Computed values

| Compound | Space group | Case | lab value | Functional | Remark | Result |
|---|---|---|---|---|---|---|
| InGaAsSb | Pmm2 | - | - | GGA-PBE | - | calculated band-gap energy 0.00 eV |
| orthorhombic CrVO4 | Cmcm | - | ordered moment 2.1 μB (powder, for Cr, 4.2 K, low-resolution neutron diffraction) | HSE06 | - | highest spin moment of any atom 2.858 μB |
| MoWS4 | - | two-dimensional crystal | - | GGA-PBEsol | - | E_vac − E_CBM 4.17 eV |
| pyrochlore Cd2Sb2O7 | - | - | - | r²SCAN | doubtful: it includes the strain energy of another functional's geometry | formation energy per atom -1.60 eV per atom |
| monoclinic HgCdMg2Te4 | Cm | -1.5% (001) biaxial strain | - | GGA-PBEsol | - | calculated minimum direct band gap 0.930 eV |
| wurtzite MgO | - | +3.6% shear deformation between [1-100] and [0001] | - | LDA | - | harmonic mean of the directional hole effective masses 0.990 m_0 |
| orthorhombic SnCuAg2 | Pmm2 | +2% (001) biaxial strain | - | LDA | - | mean atomic volume 16.5 Å^3/atom |
| β-Ag2Te | - | - | bulk modulus 66.48 GPa (monoclinic beta-Ag2Te, powder, 300 K, high-pressure XRD) | SevenNet-0 (machine-learned potential) | - | B_0 49 GPa |